{"compound": "tetragonal LaPO₄", "space_group": "#121", "method": "r2SCAN meta-GGA", "atomic volume [A^3/atom]": 13.7, "expt.": "LaPO4 (P21/c): volume = 12.66 Å³/atom (diffraction)"}
{"compound": "trigonal Lu₄SnCN₂", "space_group": "#156", "method": "DFT (PBE)", "atomic volume [A^3/atom]": 17.1}
{"compound": "rhombohedral CaGa₂Cl₆", "space_group": "#148", "method": "r²SCAN+rVV10", "atomic volume [A^3/atom]": 28.6}
{"compound": "trigonal Lu₃Br₈", "space_group": "#164", "method": "r²SCAN+rVV10", "atomic volume [A^3/atom]": 30.5}
{"compound": "monoclinic Li₃ZnSbO₅", "space_group": "#8", "method": "r2SCAN meta-GGA", "atomic volume [A^3/atom]": 9.6}
{"compound": "orthorhombic KWSbO₆", "space_group": "#74", "method": "r2SCAN meta-GGA", "atomic volume [A^3/atom]": 15.0}
{"compound": "orthorhombic NaLi₂BiO₄", "space_group": "#65", "method": "DFT (PBEsol)", "atomic volume [A^3/atom]": 11.2}
{"compound": "triclinic Hg₃Sb₂F₁₂", "space_group": "#2", "method": "r²SCAN+D4", "atomic volume [A^3/atom]": 18.6}
{"compound": "SrGeN2", "space_group": "R-3m", "method": "r²SCAN+rVV10", "atomic volume [A^3/atom]": 12.4}
{"compound": "tetragonal MgCN₂", "space_group": "#119", "method": "r2SCAN meta-GGA", "atomic volume [A^3/atom]": 13.9}
{"compound": "monoclinic Li₂SnGeS₄", "space_group": "#8", "method": "r²SCAN+rVV10", "atomic volume [A^3/atom]": 21.1}
{"compound": "triclinic Be₂(BO₃)(OH)·H₂O", "space_group": "#1", "method": "r²SCAN+rVV10", "atomic volume [A^3/atom]": 8.1}
{"compound": "cubic TaFe₂", "space_group": "#227", "method": "r2SCAN meta-GGA", "atomic volume [A^3/atom]": 13.4}
{"compound": "trigonal Cs₂Li₅P₂", "space_group": "#164", "method": "r2SCAN meta-GGA", "atomic volume [A^3/atom]": 26.0}
{"compound": "orthorhombic CaTiN₂", "space_group": "#59", "method": "HSE06 hybrid DFT", "atomic volume [A^3/atom]": 13.3, "expt.": "volume = 13.41 Å³/atom (293 K, diffraction)"}
{"compound": "rhombohedral Ni₃InPbS₂", "space_group": "#166", "method": "r2SCAN meta-GGA", "atomic volume [A^3/atom]": 16.8}